Simulation summary

Formula	Space group	Method	Bulk modulus [GPa]	experiment
Pd3AsS5	P212121	DFT-r2SCAN	57	-
GdY7Si8O28	#3	DFT-r2SCAN	147	-
TiRh6Be5	Cmmm	DFT-r2SCAN	223	-
wolframite-type scandium niobate	-	DFT-r2SCAN	180	-
Pt14PTe13	R3	DFT-r2SCAN	50	-
Na5In2Ga3O10	#12	r2SCAN+rVV10	126	-
Nb4AuC3	P63/mmc	DFT (LDA)	266	-
Bi2O3	P21212	DFT-r2SCAN	40	Bi2O3 (alpha, monoclinic, P21/c): bulk modulus = 85.4 GPa (powder, 300 K, high-pressure synchrotron XRD)